Simulation summary

When the (1 0 0) surface plane of tetragonal IrCu3 [P4/nmm] (d_slab = 6.7 Å) is calculated with r²SCAN, the computed band gap is 0.00 eV.
We ran PBEsol+DMFT on tetragonal Ni5SiAs [P4/mmm] and found that its computed band gap is 0.00 eV.
We ran GGA-PBEsol on monoclinic Fe3Pd3PtNi2 [Cm] and found that its computed band gap is 0.00 eV.
We ran DFT-LDA on the (010) surface of Ga4N2PAs [Cm] (5.3 Å film) and found that its computed band gap is 0.74 eV.
We ran r2SCAN+SOC on orthorhombic Ta2TiNb3Mo10 [Amm2] and found that its computed band gap is 0.00 eV.
When Sc3Pd2In3 [P-62m] is calculated with HISS, the computed band gap is 0.00 eV.
We ran rev-vdW-DF2 on monoclinic Mg2ZnTe3 [Cc] and found that its computed band gap is 1.86 eV.
When the (11-20) surface plane of rhombohedral Mg2Zn3S4Te [R3m] (d_slab = 7.9 Å) is calculated with GGA-PBEsol, the computed band gap is 2.19 eV.
We ran HSE on the (11-20) surface plane of trigonal CsSrBiBr6 [P312] (d_slab = 7.6 Å) and found that its computed band gap is 4.35 eV.
When the (1 0 0) surface plane of tetragonal YScSi [I4/mmm] (d_slab = 6.3 Å) is calculated with HSE, the computed band gap is 0.00 eV.
When tetragonal Ag2CdGeS4 [I-4] is calculated with DFT-LDA, the computed band gap is 0.64 eV. In the lab, Ag2CdGeS4 (Pna21) shows a band gap of 2.32 eV (UV/vis/NIR diffuse reflectance).
When the (1 1 1) surface plane of cubic Pd6BBi2 [Fm-3m] (d_slab = 19.3 Å) is calculated with r²SCAN, the computed band gap is 0.00 eV.
When the (0 1 0) surface plane of orthorhombic Cd2HgTe3 [Cmc2_1] (d_slab = 11.9 Å) is calculated with HSE12s, the computed band gap is 1.69 eV.
We ran HSE12s on rhombohedral TaTi3V6W2 [R3m] and found that its computed band gap is 0.00 eV.
We ran HSE on the (1 0 0) surface plane of tetragonal NaAlSe2 [I4/mcm] (d_slab = 3.8 Å) and found that its computed band gap is 3.70 eV.
When rhombohedral MnFe3Ni [R3m] is calculated with HSE12s, the computed band gap is 0.00 eV.
We ran sX-LDA on tetragonal Ca2ZnNBi [P4/mmm] and found that its computed band gap is 0.00 eV.
We ran GGA-PBEsol on the (1 1 0) surface plane of tetragonal Nb2MoCo [P4/mmm] (d_slab = 6.7 Å) and found that its computed band gap is 0.00 eV.
When tetragonal ScTi4Rh5 [P4/mmm] is calculated with HSE, the computed band gap is 0.00 eV.
We ran SG4 on the (1 0 0) surface plane of monoclinic TiMo8 [C2/m] (d_slab = 18.0 Å) and found that its computed band gap is 0.00 eV.
When tetragonal Ni4Cu4Zn [I4/mmm] is calculated with HSE, the computed band gap is 0.00 eV.
When the (0 1 0) surface plane of orthorhombic Hf5ZrRu6 [Cmmm] (d_slab = 13.6 Å) is calculated with GAM, the computed band gap is 0.00 eV.
We ran SG4 on tetragonal Ta2PtCoCu2Al2 [P-4m2] and found that its computed band gap is 0.00 eV.
When the (10-10) surface of V [Im-3m] (11.1 Å film) is calculated with HISS, the computed band gap is 0.00 eV. Experiment gives bulk V (Im-3m) a band gap of 0 eV (a metal, no gap).
When tetragonal AgSb3Te4 [I4/mmm] is calculated with r2SCAN+D3(BJ)-ATM, the computed band gap is 0.00 eV.
When the (1 1 0) surface plane of tetragonal TiRu2Al [P4/mmm] (d_slab = 4.3 Å) is calculated with DFT-LDA, the computed band gap is 0.00 eV.
We ran HISS on the (100) surface of CdZnO2 [Pna21] (11.8 Å film) and found that its computed band gap is 2.50 eV.
When orthorhombic GeSSe [Pccm] is calculated with r2SCAN+D3(BJ), the computed band gap is 1.42 eV.
When the (1 1 0) surface plane of orthorhombic Mg2ZnS2Se [Cmc2_1] (d_slab = 12.0 Å) is calculated with HSE, the computed band gap is 3.96 eV.
We ran DFT-LDA on cubic TiMnRuSn [F-43m] and found that its computed band gap is 0.00 eV.
When the (0 0 1) surface plane of orthorhombic Mn5Ga6 [Immm] (d_slab = 5.9 Å) is calculated with HSE, the computed band gap is 0.00 eV.
We ran HSE on orthorhombic Sn2Se3 [Pnma] and found that its computed band gap is 0.89 eV.